First-principles data

1. ordered Mo₀.₅W₀.₅Re₃ in #187, 2:2 superlattice: DFT-LDA (remark: doubtful: it includes the strain energy of another functional's geometry) formation enthalpy 0.14 eV per atom
2. GeBi₂SeTe₃, 2D form: PET-OMat-S (machine-learned potential) (remark: doubtful: it includes the strain energy of another functional's geometry) formation enthalpy -0.21 eV per atom
3. CuNiInSb in P21, 2 + 2 superlattice: SevenNet-0 (machine-learned potential) formation enthalpy -0.09 eV per atom
4. Li₃OCl in #221: DFT (PBEsol) formation enthalpy -1.87 eV per atom
5. Co₂Cu₂AlGaAs₂ in #6, 1:1 superlattice: DFT (PBE) formation enthalpy -0.14 eV per atom
6. Zn2GeSe2S2 in Fmm2, 3 + 3 superlattice: PET-MAD-S 1.6+D3(BJ) (machine-learned potential) formation enthalpy -0.71 eV per atom
7. MnCoPdNi in #47: SevenNet-l3i5 (machine-learned potential) formation enthalpy -0.02 eV per atom
8. FePtNi₂ in #10: LAK (remark: doubtful: it includes the strain energy of another functional's geometry) formation enthalpy -0.19 eV per atom
9. Bi₂AlRuO₆ in #146, 1:1 superlattice: DFT (PBEsol) (remark: doubtful: it includes the strain energy of another functional's geometry) formation enthalpy -1.54 eV per atom
10. RbAu₃PI in #156: SevenNet-l3i5 (machine-learned potential) formation enthalpy -0.36 eV per atom
11. Sc₂InN₃ in #71: PET-OMAD-S (machine-learned potential) formation enthalpy -1.30 eV per atom
12. In₂Ga₂Sb₃As in #8, 1:1 superlattice: DFT-LDA formation enthalpy -0.13 eV per atom
13. CuPt-ordered Ga2PAs in R3m: r2SCAN meta-GGA (remark: doubtful: it includes the strain energy of another functional's geometry) formation enthalpy -0.48 eV per atom
14. IrNi2Cu3 in P3m1: DFT (PBE) formation enthalpy 0.08 eV per atom
15. Ba₂TaSnO₆ in #123, 1:1 superlattice: r2SCAN meta-GGA (remark: doubtful: it includes the strain energy of another functional's geometry) formation enthalpy -2.80 eV per atom
16. MnFeNi2Ge2 in P-3m1, 1 + 1 superlattice: optB86b-vdW formation enthalpy -0.20 eV per atom
17. GeSSe, 2D form: DFT-LDA formation enthalpy -0.20 eV per atom
18. AlGaNAs in #156: DFT (PBE) formation enthalpy -0.32 eV per atom
19. Nb₆IrAu in #115, 2:2 superlattice: vdW-DF-cx (remark: doubtful: it includes the strain energy of another functional's geometry) formation enthalpy -0.25 eV per atom
20. Li2Mg2BiAs in P4mm, 1 + 1 superlattice: DFT (PBE) (remark: doubtful: it includes the strain energy of another functional's geometry) formation enthalpy -0.50 eV per atom
21. Cd₂Hg₂SeSTe₂ in #25, 2:2 superlattice: DFT (PBEsol) formation enthalpy -0.30 eV per atom
22. In₂Ga₂P₂BiSb in #156, 1:1 superlattice: LAK (remark: doubtful: it includes the strain energy of another functional's geometry) formation enthalpy -0.11 eV per atom
23. Hf₂GeSiO₈ in #65: r2SCAN meta-GGA formation enthalpy -3.01 eV per atom
24. Sr₆SnGeO₂ in #123, 1:1 superlattice: DFT (PBE) (remark: doubtful: it includes the strain energy of another functional's geometry) formation enthalpy -1.43 eV per atom
25. CdMg₃Se₂S₂ in #6, 2:2 superlattice: r2SCAN meta-GGA formation enthalpy -1.36 eV per atom
26. ordered Ge₀.₅Si₀.₅O₂ in #31: r2SCAN meta-GGA (remark: doubtful: it includes the strain energy of another functional's geometry) formation enthalpy -2.36 eV per atom
27. L10 PtFe in #123: DFT (PBE) formation enthalpy -0.23 eV per atom; vs lab value: formation enthalpy = -45.9 kJ/mol (give or take 0.02)
28. ScGaS₃, 2D form: PET-OMat-S+D3(BJ) (machine-learned potential) formation enthalpy -1.33 eV per atom
29. Hf₃ZrSi₂N₂ in #6: DFT (PBEsol) formation enthalpy -1.23 eV per atom
30. Sc₂AlBP₄ in #6: RPBE formation enthalpy -0.57 eV per atom
31. full-Heusler VCo₂Sn: PET-OMat-S (machine-learned potential) formation enthalpy -0.08 eV per atom
32. MoWS2Se2 in P3m1, 2 + 2 superlattice: PBE+D3(BJ) formation enthalpy -0.79 eV per atom